r2SCAN meta-GGA gives tetragonal PbTi₂SnO₆ in P4/mmm an atomic volume of 12.1 Å³ per atom.
Experimentally, PbSnO3 (Fd-3m) at ambient pressure has a volume of 15.39 Å³/atom (diffraction). BLYP predicts that cubic perovskite PbSnO₃ (P = 3 GPa) has an atomic volume of 14.2 Å³ per atom.
r2SCAN+D4 predicts that portlandite CaH₂O₂ ((0001) plane strained biaxially by +4.5%) has a strain-induced change in total energy of 16.29 meV/atom and an average in-plane normal stress (+ tensile, − compressive) of 5.571 GPa.
DFT (PBEsol) gives rhombohedral CdZn₂Al₂O₆ in R3m an atomic volume of 11.1 Å³ per atom.
Stillinger-Weber (force field) gives rhombohedral ordered Cd₀.₅Zn₀.₅Se in R3m a lowest ω_opt(Γ) (< 0 if imaginary) of 73.71 cm-1.
rev-vdW-DF2 gives orthorhombic NbWMo₂S₈ in Pmm2 (uniaxial [100] strain of +0.8%) a maximum first-shell bond length around niobium of 2.454 Å and an average transverse strain of -0.143 %.
DFT (PBE) predicts that CdSn2O5 in Cmcm (-3% biaxial strain in the (001) plane) has an atomic volume of 14.2 Å³ per atom.
MS2 gives In7AlAs8 in Pmm2 (+1.5% biaxial strain in the (001) plane) (remark: doubtful: the gap is so narrow that the bands may be crossed or inverted) a calculated band gap of 0.11 eV.
When Fe0.5Ni0.5 (alloy, Fm-3m) is measured, the saturation moment per atom is 1.65 μB (magnetisation). r2SCAN meta-GGA predicts that L10 NiFe in P4/mmm (started as P4/mmm) has a total magnetic moment per atom of 1.76 Bohr magnetons per atom.
DFT (PBE) gives hexagonal ordered Cs₀.₅Rb₀.₅MgBr₃ in P6̄m2 an atomic volume of 34.2 Å³ per atom.
rVV10 gives tetragonal ordered Ge₀.₇₅Si₀.₂₅ in P4̄m2 ((100) plane strained biaxially by -2%) a lowest ω_opt(Γ) (< 0 if imaginary) of 80.29 cm-1.
PET-OMat-S (machine-learned potential) predicts that orthorhombic NiCu₂Al in Cmmm (biaxially strained by +3% in the (010) plane, cell otherwise fixed) has a strain-induced change in total energy of 18.16 meV/atom and an average in-plane normal stress (+ tensile, − compressive) of 7.493 GPa.
In the lab, LaTe (Fm-3m) shows a formation enthalpy of -279.2 kJ/mol (298 K, Knudsen effusion mass spectrometry). SCAN predicts that hexagonal LaTe in P6₃/mmc (remark: doubtful: it includes the strain energy of another functional's geometry) has a heat of formation of -1.68 eV per atom.
DFT-LDA predicts that monoclinic In₃Ga₂AlP₆ in Cm ((001) plane strained biaxially by +2.25%) has an atomic volume of 22.7 Å³ per atom.
DFT-LDA gives cubic ordered Ba₀.₅Sr₀.₅TiO₃ in Fm3̄m a unit-cell parameter a of 7.792 Å, a crystal density of 5.849 g/cm³ and a mean nearest-neighbour (NN) spacing of 2.110 Å.
DFT (PBE) predicts that NbWMoC3 in P-6m2 (P-6m2 order with 0% unlike pairs) has a density of states within about 0.4 eV of the Fermi energy of 0.377 states/eV per atom.
DFT (PBE) predicts that orthorhombic Fe₃O₅ in Amm2 (shear strain of +1.5% between the [010] and [100] directions) has a total magnetic moment per atom of 0.81 Bohr magnetons per atom.
DFT-LDA gives hexagonal Pb₂CGe in P6̄m2 a lowest ω_opt(Γ) (< 0 if imaginary) of -151.0 cm-1.
DFT (PBE) predicts that trigonal Cd₃S₂Se in P3m1 ((0001) plane strained biaxially by +1.5%) has a perpendicular strain ε⊥ along the (0001) normal of -1.284 %.
DFT (PBEsol) predicts that a freestanding sheet of YCl₃ (isotropic in-plane strain of +1.5%) has an electron affinity (EA) of 3.24 eV.
SCAN gives orthorhombic Ba₂Nb₂O₇ in Cmc2₁ a calculated Eg (direct) of 3.087 eV.
GLLB-SC gives a freestanding sheet of ordered ZrS₁.₅Se₀.₅ a calculated band gap of 2.06 eV.
HSE06 hybrid DFT gives cubic ordered Sc₀.₇₅In₀.₂₅N in Pm3̄m (P = 10 GPa) a calculated band gap of 1.19 eV.
MS2 predicts that orthorhombic GaNbO₄ in Cmmm ((001) plane strained biaxially by +1.5%) has a calculated Eg (direct) of 1.831 eV.